Computed values

## B3 MgS, temperature: 300
Boltzmann equation in PET-MAD, on a structure that the potential relaxed and DFT didn't results
mean lattice thermal conductivity at 300 K by the Boltzmann equation in a learned potential: 47.39 W/(m K)
lattice thermal conductivity in its best direction at 300 K by the Boltzmann equation in a learned potential: 47.39 W/(m K)
lattice thermal conductivity in its worst direction at 300 K by the Boltzmann equation in a learned potential: 47.39 W/(m K)
ratio of the best direction's lattice thermal conductivity to the worst's at 300 K by the Boltzmann equation in a learned potential: 1.00
mean lattice thermal conductivity with one isotope of each element at 300 K by the Boltzmann equation in a learned potential: 50.36 W/(m K)
mean width of the phonons, as a share of their frequency, at 300 K by the Boltzmann equation in a learned potential: 0.60 %

## OsAs4 (C2221), temperature: 300
Boltzmann equation in PET-MAD, on a structure that the potential relaxed and DFT didn't results
mean lattice thermal conductivity at 300 K by the Boltzmann equation in a learned potential: 15.02 W/(m K)
lattice thermal conductivity in its best direction at 300 K by the Boltzmann equation in a learned potential: 16.19 W/(m K)
lattice thermal conductivity in its worst direction at 300 K by the Boltzmann equation in a learned potential: 13.69 W/(m K)
ratio of the best direction's lattice thermal conductivity to the worst's at 300 K by the Boltzmann equation in a learned potential: 1.18
mean lattice thermal conductivity with one isotope of each element at 300 K by the Boltzmann equation in a learned potential: 15.08 W/(m K)
mean width of the phonons, as a share of their frequency, at 300 K by the Boltzmann equation in a learned potential: 0.33 %

## CaV3O8 (P21/m), temperature: 300, grain: 50
Boltzmann equation in PET-OMat, on a structure that the potential relaxed and DFT didn't results
remark: without scattering by spins
mean lattice thermal conductivity at 300 K by the Boltzmann equation in a learned potential: 2.59 W/(m K)
lattice thermal conductivity in its best direction at 300 K by the Boltzmann equation in a learned potential: 4.05 W/(m K)
lattice thermal conductivity in its worst direction at 300 K by the Boltzmann equation in a learned potential: 1.43 W/(m K)
ratio of the best direction's lattice thermal conductivity to the worst's at 300 K by the Boltzmann equation in a learned potential: 2.82
mean lattice thermal conductivity with one isotope of each element at 300 K by the Boltzmann equation in a learned potential: 2.60 W/(m K)
lattice thermal conductivity along a at 300 K by the Boltzmann equation in a learned potential: 1.50 W/(m K)

## AgCdGaTe3 (C222), temperature: 300
Boltzmann equation in PET-MAD, on a structure that the potential relaxed and DFT didn't results
mean lattice thermal conductivity at 300 K by the Boltzmann equation in a learned potential: 2.24 W/(m K)
lattice thermal conductivity in its best direction at 300 K by the Boltzmann equation in a learned potential: 2.31 W/(m K)
lattice thermal conductivity in its worst direction at 300 K by the Boltzmann equation in a learned potential: 2.16 W/(m K)
ratio of the best direction's lattice thermal conductivity to the worst's at 300 K by the Boltzmann equation in a learned potential: 1.07
mean lattice thermal conductivity with one isotope of each element at 300 K by the Boltzmann equation in a learned potential: 2.25 W/(m K)
mean width of the phonons, as a share of their frequency, at 300 K by the Boltzmann equation in a learned potential: 2.62 %

## CdS (P63mc), temperature: 300
Boltzmann equation in PET-MAD, on a structure that the potential relaxed and DFT didn't results
mean lattice thermal conductivity at 300 K by the Boltzmann equation in a learned potential: 12.36 W/(m K)
lattice thermal conductivity in its best direction at 300 K by the Boltzmann equation in a learned potential: 13.31 W/(m K)
lattice thermal conductivity in its worst direction at 300 K by the Boltzmann equation in a learned potential: 11.88 W/(m K)
ratio of the best direction's lattice thermal conductivity to the worst's at 300 K by the Boltzmann equation in a learned potential: 1.12
mean lattice thermal conductivity with one isotope of each element at 300 K by the Boltzmann equation in a learned potential: 12.91 W/(m K)
mean width of the phonons, as a share of their frequency, at 300 K by the Boltzmann equation in a learned potential: 0.98 %
experiment: CdS (hexagonal, P63mc): thermal conductivity = 15.9 W/(m K) (single crystal, 298 K)

## bixbyite Lu2O3, temperature: 300
Boltzmann equation in PET-MAD, on a structure that the potential relaxed and DFT didn't results
mean lattice thermal conductivity at 300 K by the Boltzmann equation in a learned potential: 10.53 W/(m K)
lattice thermal conductivity in its best direction at 300 K by the Boltzmann equation in a learned potential: 10.53 W/(m K)
lattice thermal conductivity in its worst direction at 300 K by the Boltzmann equation in a learned potential: 10.53 W/(m K)
ratio of the best direction's lattice thermal conductivity to the worst's at 300 K by the Boltzmann equation in a learned potential: 1.00
mean lattice thermal conductivity with one isotope of each element at 300 K by the Boltzmann equation in a learned potential: 10.53 W/(m K)
mean width of the phonons, as a share of their frequency, at 300 K by the Boltzmann equation in a learned potential: 1.51 %
experiment: thermal conductivity = 12.5 W/(m K) (bixbyite, 298 K)

## CuCo4GaSe8 (F-43m), temperature: 300
Boltzmann equation in PET-MAD, on a structure that the potential relaxed and DFT didn't results
mean lattice thermal conductivity at 300 K by the Boltzmann equation in a learned potential: 11.60 W/(m K)
lattice thermal conductivity in its best direction at 300 K by the Boltzmann equation in a learned potential: 11.60 W/(m K)
lattice thermal conductivity in its worst direction at 300 K by the Boltzmann equation in a learned potential: 11.60 W/(m K)
ratio of the best direction's lattice thermal conductivity to the worst's at 300 K by the Boltzmann equation in a learned potential: 1.00
mean lattice thermal conductivity with one isotope of each element at 300 K by the Boltzmann equation in a learned potential: 11.91 W/(m K)
mean width of the phonons, as a share of their frequency, at 300 K by the Boltzmann equation in a learned potential: 0.56 %

## MgCoF6 (R-3), temperature: 300
Boltzmann equation in PET-OMat, on a structure that the potential relaxed and DFT didn't results
remark: without scattering by spins
mean lattice thermal conductivity at 300 K by the Boltzmann equation in a learned potential: 5.15 W/(m K)
lattice thermal conductivity in its best direction at 300 K by the Boltzmann equation in a learned potential: 6.18 W/(m K)
lattice thermal conductivity in its worst direction at 300 K by the Boltzmann equation in a learned potential: 4.64 W/(m K)
ratio of the best direction's lattice thermal conductivity to the worst's at 300 K by the Boltzmann equation in a learned potential: 1.33
mean lattice thermal conductivity with one isotope of each element at 300 K by the Boltzmann equation in a learned potential: 5.16 W/(m K)
lattice thermal conductivity along a at 300 K by the Boltzmann equation in a learned potential: 4.64 W/(m K)

## Mg3Ga2Se6 (C2), temperature: 300
Boltzmann equation in PET-MAD, on a structure that the potential relaxed and DFT didn't results
mean lattice thermal conductivity at 300 K by the Boltzmann equation in a learned potential: 7.15 W/(m K)
lattice thermal conductivity in its best direction at 300 K by the Boltzmann equation in a learned potential: 8.12 W/(m K)
lattice thermal conductivity in its worst direction at 300 K by the Boltzmann equation in a learned potential: 6.33 W/(m K)
ratio of the best direction's lattice thermal conductivity to the worst's at 300 K by the Boltzmann equation in a learned potential: 1.28
mean lattice thermal conductivity with one isotope of each element at 300 K by the Boltzmann equation in a learned potential: 7.39 W/(m K)
mean width of the phonons, as a share of their frequency, at 300 K by the Boltzmann equation in a learned potential: 0.80 %

## MgZn2Se3 (Cc), temperature: 300
Boltzmann equation in PET-MAD, on a structure that the potential relaxed and DFT didn't results
mean lattice thermal conductivity at 300 K by the Boltzmann equation in a learned potential: 12.68 W/(m K)
lattice thermal conductivity in its best direction at 300 K by the Boltzmann equation in a learned potential: 13.81 W/(m K)
lattice thermal conductivity in its worst direction at 300 K by the Boltzmann equation in a learned potential: 11.18 W/(m K)
ratio of the best direction's lattice thermal conductivity to the worst's at 300 K by the Boltzmann equation in a learned potential: 1.24
mean lattice thermal conductivity with one isotope of each element at 300 K by the Boltzmann equation in a learned potential: 13.29 W/(m K)
mean width of the phonons, as a share of their frequency, at 300 K by the Boltzmann equation in a learned potential: 0.80 %
experiment: MgZn2Se3 (alloy, P63mc): thermal conductivity = 2.287 W/(m K) (295 K, photopyroelectric calorimetry)

## BaZrTe3 (Pnma), temperature: 300, grain: 20
Boltzmann equation in PET-MAD, on a structure that the potential relaxed and DFT didn't results
mean lattice thermal conductivity at 300 K by the Boltzmann equation in a learned potential: 0.99 W/(m K)
lattice thermal conductivity in its best direction at 300 K by the Boltzmann equation in a learned potential: 1.18 W/(m K)
lattice thermal conductivity in its worst direction at 300 K by the Boltzmann equation in a learned potential: 0.80 W/(m K)
ratio of the best direction's lattice thermal conductivity to the worst's at 300 K by the Boltzmann equation in a learned potential: 1.47
mean lattice thermal conductivity with one isotope of each element at 300 K by the Boltzmann equation in a learned potential: 1.00 W/(m K)
mean width of the phonons, as a share of their frequency, at 300 K by the Boltzmann equation in a learned potential: 4.66 %

## α-Y2TiO5, temperature: 300
Boltzmann equation in PET-MAD, on a structure that the potential relaxed and DFT didn't results
mean lattice thermal conductivity at 300 K by the Boltzmann equation in a learned potential: 6.73 W/(m K)
lattice thermal conductivity in its best direction at 300 K by the Boltzmann equation in a learned potential: 9.87 W/(m K)
lattice thermal conductivity in its worst direction at 300 K by the Boltzmann equation in a learned potential: 4.18 W/(m K)
ratio of the best direction's lattice thermal conductivity to the worst's at 300 K by the Boltzmann equation in a learned potential: 2.36
mean lattice thermal conductivity with one isotope of each element at 300 K by the Boltzmann equation in a learned potential: 6.74 W/(m K)
mean width of the phonons, as a share of their frequency, at 300 K by the Boltzmann equation in a learned potential: 2.03 %

## AgZnGaTe3 (Cm), temperature: 300
Boltzmann equation in PET-MAD, on a structure that the potential relaxed and DFT didn't results
mean lattice thermal conductivity at 300 K by the Boltzmann equation in a learned potential: 3.76 W/(m K)
lattice thermal conductivity in its best direction at 300 K by the Boltzmann equation in a learned potential: 3.89 W/(m K)
lattice thermal conductivity in its worst direction at 300 K by the Boltzmann equation in a learned potential: 3.55 W/(m K)
ratio of the best direction's lattice thermal conductivity to the worst's at 300 K by the Boltzmann equation in a learned potential: 1.09
mean lattice thermal conductivity with one isotope of each element at 300 K by the Boltzmann equation in a learned potential: 3.80 W/(m K)
mean width of the phonons, as a share of their frequency, at 300 K by the Boltzmann equation in a learned potential: 1.82 %

## Ba2MgWO6 (Fm-3m), temperature: 300
Boltzmann equation in PET-MAD, on a structure that the potential relaxed and DFT didn't results
mean lattice thermal conductivity at 300 K by the Boltzmann equation in a learned potential: 8.14 W/(m K)
lattice thermal conductivity in its best direction at 300 K by the Boltzmann equation in a learned potential: 8.14 W/(m K)
lattice thermal conductivity in its worst direction at 300 K by the Boltzmann equation in a learned potential: 8.14 W/(m K)
ratio of the best direction's lattice thermal conductivity to the worst's at 300 K by the Boltzmann equation in a learned potential: 1.00
mean lattice thermal conductivity with one isotope of each element at 300 K by the Boltzmann equation in a learned potential: 8.25 W/(m K)
mean width of the phonons, as a share of their frequency, at 300 K by the Boltzmann equation in a learned potential: 1.48 %

## Ca2PF (Pnma), temperature: 300, grain: 20
Boltzmann equation in PET-MAD, on a structure that the potential relaxed and DFT didn't results
mean lattice thermal conductivity at 300 K by the Boltzmann equation in a learned potential: 3.54 W/(m K)
lattice thermal conductivity in its best direction at 300 K by the Boltzmann equation in a learned potential: 4.26 W/(m K)
lattice thermal conductivity in its worst direction at 300 K by the Boltzmann equation in a learned potential: 2.82 W/(m K)
ratio of the best direction's lattice thermal conductivity to the worst's at 300 K by the Boltzmann equation in a learned potential: 1.51
mean lattice thermal conductivity with one isotope of each element at 300 K by the Boltzmann equation in a learned potential: 3.57 W/(m K)
mean width of the phonons, as a share of their frequency, at 300 K by the Boltzmann equation in a learned potential: 2.04 %

## zircon-type ScVO4 (I41/amd), temperature: 300, grain: 20
Boltzmann equation in PET-MAD, on a structure that the potential relaxed and DFT didn't results
mean lattice thermal conductivity at 300 K by the Boltzmann equation in a learned potential: 4.05 W/(m K)
lattice thermal conductivity in its best direction at 300 K by the Boltzmann equation in a learned potential: 4.53 W/(m K)
lattice thermal conductivity in its worst direction at 300 K by the Boltzmann equation in a learned potential: 3.82 W/(m K)
ratio of the best direction's lattice thermal conductivity to the worst's at 300 K by the Boltzmann equation in a learned potential: 1.19
mean lattice thermal conductivity with one isotope of each element at 300 K by the Boltzmann equation in a learned potential: 4.06 W/(m K)
mean width of the phonons, as a share of their frequency, at 300 K by the Boltzmann equation in a learned potential: 3.76 %